Computed values

At the HISS+SOC level, ZrNiSi3 in Cmmm (at 12 GPa) shows a volume of 13.7 A^3/atom.
According to GGA-PBEsol, TiCo$_2$Ni in I$\bar{4}$m2 has a net spin moment of 0.51 μ_B/atom.
According to HSE06+D3(BJ), HfTaSnTe6 in P3m1 (+2% uniaxial strain along [11-20]) has a calculated energy gap of 0.00 eV.
According to r²SCAN, L12 Pt3Ag in Pm-3m (+1% uniaxial strain along [110]) has a D$_{calc}$ of 18.31 g/cm³, a nearest-neighbor distance averaged over all atoms of 2.806 Å, a minimum distance from Ag to its nearest neighbors of 2.806 Å, a maximum distance from Ag to its first-shell neighbors of 2.837 Å and an average lateral strain of -0.367 %.
Measurements on unstrained MnPd3 (I4/mmm) find a volume of 14.83 Å³/atom (diffraction). According to SevenNet-0 (machine-learned potential), ZrAl3-type MnPd$_3$ ((001) in-plane biaxial strain of -3%) has a volume of 14.9 A^3/atom.
According to PBEsol+SOC, U2N2Te in I4/mmm (+5.4% shear strain between [100] and [001]) has a density of states N(E) averaged over approximately E$_F$ ± 0.2 eV of 1.557 states/eV per atom, a maximum site-projected spin moment of 1.562 μB and a largest single-atom μ$_{orb}$ (magnitude) of 1.739 μB.
At the WC level, Nb2AlC MAX phase in P63/mmc (+2.4% shear strain between [1-100] and [11-20]) shows a density of states N(E) averaged over approximately E$_F$ ± 0.2 eV of 0.400 states/eV per atom.
According to M08-SO, H$_4$CoO$_2$Br$_2$ in C2/m has a maximum site-projected spin moment of 2.705 μB.
When unstrained NpSn3 (AuCu3 type, Pm-3m) is measured, the ordered moment is 0.29 μB (for Np, from Mössbauer effect, not neutrons). According to MGGAC, NpSn$_3$ in P4/mmm ((100) in-plane biaxial strain of +1.5%) has a density of states N(E) averaged over approximately E$_F$ ± 0.4 eV of 0.495 states/eV per atom and a maximum site-projected spin moment of 3.814 μB.
At the LDA level, Zn2SeO in P-4m2 shows a c$_{13}$ of 93.26 GPa, a c$_{33}$ of 112.9 GPa, a c$_{44}$ of 24.95 GPa, a ν (Hill average) of 0.385, a polycrystalline longitudinal sound velocity of 4.966 km s⁻¹ and an isotropic aggregate V$_S$ of 2.150 km s⁻¹.
According to LDA, FeCo$_2$Ni$_9$ in P4/mmm has an orbital magnetic moment μ$_L$ of the most magnetic species of 0.058 μB, a ν (Hill average) of 0.302, a polycrystalline longitudinal sound velocity of 6.519 km s⁻¹, an isotropic aggregate V$_S$ of 3.474 km s⁻¹ and an elastic Debye temperature θ$_D$ of 534.5 K.
According to r2SCAN+SOC, Hf$_2$VS$_2$Se$_4$ in Cm has a net spin moment of 0.13 μ_B/atom.